Computed values

AuCu3Hg4 (space group P4/mmm), on the lattice of AuCu3Zn4 by PBEsol → mean density of states in a window of roughly ±0.2 eV centred on E$_F$ 0.226 states/eV per atom
Co$_2$MgB$_2$ (space group I4/mmm) by r2SCAN → room-temperature resistivity 11 micro-ohm cm
AlB$_2$ (space group P6/mmm) by LDA → minimum optical phonon frequency ω$_{min}$ at the Γ point (imaginary modes negative) 301.2 cm⁻¹
In$_3$CuBa (space group I$\bar{4}$m2) by r2SCAN (remark: without LO-TO splitting) → maximum zone-center phonon frequency (no LO-TO splitting) 165 cm⁻¹
InCoO$_4$ (space group P2$_1$/c) by HISS → volume per atom 10 Å3/atom
Si$_4$GeC$_3$ (space group P$\bar{4}$3m) by HSE12s → volume per atom 13 Å3/atom
SnPb$_2$Se$_2$Te (space group P$\bar{3}$m1), (10$\bar{1}$0) in-plane biaxial strain of +1.5% by HISS → calculated band gap 0.5 eV
Y$_2$Se$_3$ (space group C2/c) by PBEsol → hole effective mass (harmonic mean over directions) 0.387 m0, polycrystalline shear modulus in the Voigt-Reuss-Hill approximation 28.40 GPa, VRH-averaged elastic modulus E 70.99 GPa, ν$_{VRH}$ 0.250, longitudinal sound velocity v$_l$ (polycrystalline) 4.146 km/s, shear sound speed (polycrystalline) 2.394 km/s
Pd$_3$PtNb$_2$ (space group Pmm2) by SCAN+rVV10 → formation energy from the elements -0.6 eV atom⁻¹
SbSI (space group C2/m) by DSH → calculated band gap 2.1 eV [lab value: SbSI (paraelectric orthorhombic Pnma): band gap = 1.89 eV (single crystal, 300 K, optical absorption spectroscopy)]
half-Heusler IrTiAs, (001) in-plane biaxial strain of +0.5% by vdW-DF-C09 → strain energy per atom 0.523 meV/atom, mean biaxial stress (tension positive) 0.986 GPa
Bi$_2$MgTe$_4$ (space group R$\bar{3}$m), sheared by +1.2% between the [0001] and [1$\bar{1}$00] axes by HSE06+D3(BJ) → minimum optical phonon frequency ω$_{min}$ at the Γ point (imaginary modes negative) 32.54 cm⁻¹